Compound & Symmetry & Theory & Remark & Calculated band-gap energy [eV] & measured \\
\hline
K$_3$PmY$_2$Te$_6$ (potassium promethium yttrium telluride) & C2/m, no. 12 & r2SCAN+rVV10 & 4f levels left out & 1.56 & - \\
Rb$_2$PrDyTe$_4$ (rubidium praseodymium dysprosium telluride) & P2/m, no. 10 & HSE06 & 4f levels left out & 1.89 & - \\
AgCrSe$_2$ (silver chromium selenide) & R3m, no. 160 & HSE06 & - & 0.69 & band gap 0.5 eV (ordered layered phase, single crystal, optical conductivity from reflectivity) \\
CuFe2V3O12 & P-1 & HSE06 & - & 1.89 & - \\